Simulation summary

Crystal; Symmetry; Case; Theory; Remark; Result; expt.
TiNbVSi6; P2; -; PET-OMat-S (machine-learned potential); -; atomic volume 13.9 A^3/atom; -
KCoO2; I-4; -0.75% biaxial strain in the (001) plane; PBE; -; out-of-plane strain ε⊥ for the (001) orientation 1.460 %; -
lanthanum copper oxytelluride; P4/nmm; -; PBEsol; -; atomic volume 19.6 A^3/atom; -
V2MnCoAs2; R3m; biaxial ε∥ = -1.5%, (11-20) plane; PBE; -; lowest q = 0 optical phonon frequency ν_opt (minus sign if imaginary) 141.8 cm-1; -
platinum silicide; Pm-3m; -; r²SCAN; -; formation energy per atom -0.13 eV/atom; PtSi (Pnma): formation enthalpy -120 kJ/mol (298.15 K)
AgO4I; I-42m; -0.5% biaxial strain in the (001) plane; PBE+D3(BJ); without LO-TO splitting; highest-frequency Γ mode without LO–TO splitting 764 cm-1; -
Ca2LaRuO6; R-3; -; r²SCAN; not the ground state; formation energy per atom -2.62 eV/atom; -
2H-GaAgO2; -; -; PET-OMat-S (machine-learned potential); -; atomic volume 12.5 A^3/atom; GaAgO2 (Pna21): volume 13.59 Å³/atom (293 K, diffraction)